First-principles data

| formula | symmetry | functional | bulk modulus [GPa] | expt. |
|---|---|---|---|---|
| CaB6 | Pm-3m | DFT-r2SCAN | 155 | bulk modulus = 170 GPa (powder, synchrotron XRD in a diamond anvil cell at room temperature) |
| Mn₃ZnC (manganese zinc carbide) | Pm3̄m, No. 221 | DFT-r2SCAN | 121 | - |
| pyrite-type RuS₂ | - | DFT-r2SCAN | 183 | - |
| ordered ZnTe₀.₅S₀.₅ | I4̄2d, No. 122 | r²SCAN+rVV10 | 65 | - |
| CaCu intermetallic | Cmcm, No. 63 | DFT-r2SCAN | 40 | - |
| SrCaGe (strontium calcium germanide) | P4/nmm, No. 129 | DFT-r2SCAN | 34 | - |
| In₂AgAsSe₂ | I4̄m2, No. 119 | DFT-r2SCAN | 52 | - |
| Ca24FeRu5O36 | P-3 | DFT-r2SCAN | 119 | - |
| CeCoAl₄ intermetallic | Pmma, No. 51 | DFT-PBEsol | 98 | - |
| Ta₅W₃ intermetallic | P4/mmm, No. 123 | DFT-r2SCAN | 239 | - |
| garnet Nd₃Li₃Te₂O₁₂ | - | DFT-r2SCAN | 125 | - |
| PbRbAsO₄ | P2₁/m, No. 11 | DFT-r2SCAN | 17 | - |